Computed values

Hf2Ti2CN3 (Pmm2, no. 25) by PET-OMat-S (machine-learned potential) (remark: without LO-TO splitting) => highest Γ-point phonon frequency 649 cm-1
zinc-blende BeS (F-43m, no. 216), biaxial ε_∥ = -3%, (001) plane by DFT (r2SCAN) (remark: without LO-TO splitting) => highest Γ-point phonon frequency 585 cm-1
Ti2CuGe (P4/mmm), +1% biaxial strain in the (001) plane, other dimensions held by optB88-vdW (remark: doubtful: differences from other cells or methods may come from unequal k-meshes, smearings or other settings; without LO-TO splitting) => highest Γ-point phonon frequency 291 cm-1
SrAlAuS3 (Cmcm, no. 63) by DFT (r2SCAN) (remark: without LO-TO splitting) => highest Γ-point phonon frequency 403 cm-1
Mo2RhS2Se4 (P3m1, no. 156) by rVV10 (remark: without LO-TO splitting) => highest Γ-point phonon frequency 329 cm-1
Al4As3Sb (Amm2) by DFT (LDA) (remark: without LO-TO splitting) => highest Γ-point phonon frequency 381 cm-1
B2BrI5 (Pm), at 6 GPa by HSE06+D3 (remark: without LO-TO splitting) => highest Γ-point phonon frequency 792 cm-1
SrAg2Se2 (R-3m, no. 166) by DFT-PBEsol (remark: without LO-TO splitting) => highest Γ-point phonon frequency 150 cm-1
Sc2ZnAl (P4/mmm, no. 123), (110)-plane biaxial strain: +3%, cell clamped out of plane by PET-OMAD-S (machine-learned potential) (remark: without LO-TO splitting) => highest Γ-point phonon frequency 256 cm-1
TeP2O6F2 (P-3, no. 147), (0001)-plane biaxial strain: +1%, cell clamped out of plane by r2SCAN+D3(BJ) (remark: without LO-TO splitting) => highest Γ-point phonon frequency 1067 cm-1
MgCd3S4 (P3m1, no. 156), under uniaxial strain of +3% in the [0001] direction by DFT-PBEsol (remark: without LO-TO splitting) => highest Γ-point phonon frequency 349 cm-1
NiGe (P4/nmm, no. 129), (110)-plane biaxial strain: -4.5%, cell clamped out of plane by rVV10 (remark: without LO-TO splitting) => highest Γ-point phonon frequency 339 cm-1
IrCu2Al3 (P-3m1, no. 164) by hybrid DFT (HSE06) (remark: without LO-TO splitting) => highest Γ-point phonon frequency 320 cm-1
CaBiN (Pmmn, no. 59) by PET-OMAD-S (machine-learned potential) (remark: without LO-TO splitting) => highest Γ-point phonon frequency 531 cm-1
t-Se, under +1.12% shear between [0001] and [1-100] by PET-MAD-S 1.6+D3(BJ) (machine-learned potential) (remark: without LO-TO splitting) => highest Γ-point phonon frequency 221 cm-1 [experiment: unstrained Se (P3221): highest zone-centre phonon 237 cm⁻¹ (Raman-active A1 mode)]
C40 WSi2, (10-10)-plane biaxial strain: +2%, cell clamped out of plane by PET-MAD-S 1.6+D3(BJ) (machine-learned potential) (remark: without LO-TO splitting) => highest Γ-point phonon frequency 415 cm-1 [experiment: WSi2 (I4/mmm): highest zone-centre phonon 450 cm⁻¹ (film, Raman scattering)]
Zr2TiAu (P4/mmm), -0.8% biaxial strain in the (100) plane by DFT-PBEsol (remark: without LO-TO splitting) => highest Γ-point phonon frequency 250 cm-1
Ga5AlAs2Sb4 (P3m1, no. 156) by DFT-PBEsol (remark: without LO-TO splitting) => highest Γ-point phonon frequency 322 cm-1
Pb4SSe2Te (P2/m, no. 10), biaxial ε_∥ = +1.6%, (001) plane by DFT (r2SCAN) (remark: without LO-TO splitting) => highest Γ-point phonon frequency 160 cm-1
Ba2IrCu (Amm2, no. 38) by DFT (r2SCAN) (remark: without LO-TO splitting) => highest Γ-point phonon frequency 223 cm-1
Ga2Al2N3As (Cmm2, no. 35), using the Ga2Al2N3P cell parameters by hybrid DFT (HSE06) (remark: without LO-TO splitting) => highest Γ-point phonon frequency 612 cm-1
NbTaCr (Imma, no. 74) by DFT-PBEsol (remark: without LO-TO splitting) => highest Γ-point phonon frequency 350 cm-1
TeO2 (C2), at 6 GPa by DFT (r2SCAN) (remark: without LO-TO splitting) => highest Γ-point phonon frequency 764 cm-1 [experiment: TeO2 (alpha-TeO2 tetragonal, P41212) at ambient pressure: highest zone-centre phonon 784 cm⁻¹ (single crystal, polarized Raman)]
W4Nb3 (I4/mmm, no. 139) by PET-OMat-S (machine-learned potential) (remark: without LO-TO splitting) => highest Γ-point phonon frequency 248 cm-1